C10H4Br4N2 (Cc): calculated and measured properties

Volume. Calculations give 15.18 Å³/atom with r2SCAN+D3(BJ), 14.9 Å³/atom with rVV10, 14.9 Å³/atom with r2SCAN+rVV10, 15.1 Å³/atom with PET-MAD-S 1.6+D3(BJ) (machine-learned potential) and 15.36 Å³/atom with r2SCAN+D3(BJ)-ATM. Measurements give 15.21 Å³/atom (110 K, diffraction).